Task: estimate the optB86b-vdW result for monoclinic SnTaZrSe₆ (Cm, #8) (remark: doubtful: it includes the strain energy of another functional's geometry).
Answer: formation enthalpy -0.81 eV atom⁻¹

Q: What does PET-OMAD-S (machine-learned potential) give for trigonal PbBeNa₂P₂ (P3m1, #156)?
A: The volume per atom is 21.4 Å³/atom.

Task: estimate the hybrid DFT (HSE06) result for tetragonal CaTiO3 (I4/mcm) (-0.75% uniaxial strain along [001]).
Answer: calculated energy band gap 3.81 eV
In experiments on unstrained CaTiO3 (orthorhombic perovskite, Pnma), the band gap is 3.5 eV.

Q: What does PET-OMat-S (machine-learned potential) give for rhombohedral Ni₅Ba₆O₁₅ (R32, #155) (+1% biaxial strain in the (10-10) plane)?
A: The volume per atom is 14.6 Å³/atom.

Q: What does DFT (r2SCAN) give for orthorhombic Cd₄SeTeS₂ (Amm2, #38)?
A: The volume per atom is 28.6 Å³/atom.

Q: What does OFR2 give for cubic ZnCo₂Mn (Fm3̄m, #225)?
A: The volume per atom is 11.0 Å³/atom.

Q: What does DD-RSH-CAM give for RbMgAuTe2 (I-4m2)?
A: The calculated energy band gap is 1.96 eV.

Q: What does optPBE-vdW give for rhombohedral Ag₂ScNaCl₆ (R3, #146) (at 3 GPa)?
A: The calculated min. direct gap is 3.072 eV.

Task: estimate the hybrid DFT (HSE06) result for orthorhombic Mg₂SbAs₃ (Cmc2₁, #36).
Answer: longest Sb bond length in the first coordination shell 2.654 angstrom

Task: estimate the rev-vdW-DF2 result for Cu2Bi2O2SSe (P4mm).
Answer: calculated energy band gap 0.45 eV
Measurements on BiCuOS0.5Se0.5 (alloy, P4/nmm) find a band gap of 0.89 eV (infrared diffuse reflectance).

Task: estimate the DFT (LDA) result for monoclinic Al₅AgIrY (C2/m, #12) (+2% uniaxial strain along [010]).
Answer: calculated energy band gap 0.00 eV

Task: estimate the LDA+U result for tetragonal Ti₃Sr₂BaO₉ (P4/mmm, #123) (+3% biaxial strain in the (100) plane, other dimensions held).
Answer: strain energy 28.98 meV per atom and average in-plane stress (tensile positive) 11.90 GPa

Q: What does DFT (LDA) give for orthorhombic Ag₂PdSe (Cmcm, #63) (-2.25% biaxial strain in the (001) plane)?
A: The density of states within about 0.2 eV of the Fermi energy is 0.139 states/eV per atom.

Q: What does GAM give for FeN (I4/mmm)?
A: The magnetic moment per atom is 0.00 Bohr magnetons per atom.

Q: What does HSEsol give for orthorhombic InNi₄Au (Cmmm, #65) (remark: doubtful: it relaxed to a cell whose proportions differ from the given one's by over 8%)?
A: The volume per atom is 12.6 Å³/atom.

Task: estimate the HSE06+D3 result for orthorhombic carbon subsulfide (Cmce, #64) (+1.5% shear strain between [100] and [010]).
Answer: calculated min. direct gap 2.912 eV, strain energy 0.034 meV per atom and shear stress τ 0.026 GPa

Task: estimate the hybrid DFT (HSE06) result for Mn2Al3Ga3 (Cmm2).
Answer: magnetic moment per atom 0.77 Bohr magnetons per atom

Task: estimate the DFT-PBEsol result for monoclinic InHgAs (C2/m, #12) (-1.2% uniaxial strain along [001]).
Answer: density of states within about 0.2 eV of the Fermi energy 0.342 states/eV per atom and σ (uniaxial, tension positive) -0.667 GPa

Q: What does DFT (r2SCAN) give for Hf3Zr2MnGaSb2 (Amm2) (spins alternating (100) planes)?
A: The density is 9.346 g/cm³ and the average distance from each atom to its closest neighbor is 2.807 angstrom.

Task: estimate the DFT (LDA) result for Ti5Ta (P-62m).
Answer: density of states within about 0.2 eV of the Fermi energy 1.569 states/eV per atom

Task: estimate the DFT-PBEsol result for hexagonal manganese telluride (P6₃/mmc, #194) (+2% biaxial strain in the (0001) plane, other dimensions held).
Answer: Fermi velocity averaged over the Fermi surface 2.999 10⁵ m/s, highest spin magnetic moment among all atomic sites 3.855 μB, strain energy 4.745 meV per atom and average in-plane stress (tensile positive) 1.902 GPa
Experiment gives unstrained MnTe (NiAs type, P63/mmc) an ordered moment of 5 μB (for Mn).

Task: estimate the DFT (r2SCAN) result for lithium niobite (LiNbO₂) (-1.2% uniaxial strain along [11-20]).
Answer: electron band mass 1.44 m0

Task: estimate the DFT-PBEsol result for SrCa3Ir2Ag2N2 (Fmmm).
Answer: compression modulus 85 GPa

Q: What does DFT-PBEsol give for hcp cobalt (spins parallel)?
A: The highest spin magnetic moment among all atomic sites is 1.534 μB.
In the lab, Co (P63/mmc) shows an ordered moment of 1.72 μB (for Co, 0 K, neutron diffraction).